Calculated properties

| crystal | symmetry | case | theory | result | lab value |
|---|---|---|---|---|---|
| GaScGd2O6 | No. 14 | - | HSE06 | calculated least direct gap 6.41 eV; density 7.37 g/cm³; energy above competing phases 28 meV/atom | - |
| BeTiN2 | P63mc | - | HSE06 | calculated least direct gap 2.96 eV | - |
| Bi12In19IrO48 | R-3 | - | r2SCANh | calculated least direct gap 2.44 eV; calculated band gap with spin-orbit coupling 2.13 eV; density 8.06 g/cm³; energy above competing phases 104 meV/atom | - |
| Al4Cu3RbO8 | No. 166 | - | HSE06 | calculated least direct gap 2.88 eV | - |
| wurtzite-derived Zn2SbN3 | Cmc21 | - | HSE06 | calculated least direct gap 1.53 eV; calculated band gap with spin-orbit coupling 1.53 eV | Zn2SbN3 (alloy, P63mc): band gap = 1.55 eV (film, 4.25 K, near-band-edge photoluminescence) |
| Ba12SrO20 | No. 107 | - | HSE06 | calculated least direct gap 3.07 eV; calculated band gap with spin-orbit coupling 2.66 eV | - |
| Zn2V2O7 | P-1 | no spin | r2SCANh | calculated least direct gap 3.87 eV; density 4.08 g/cm³ | - |
| HgBi2O4 | No. 12 | - | r2SCAN+rVV10 | calculated least direct gap 2.26 eV | - |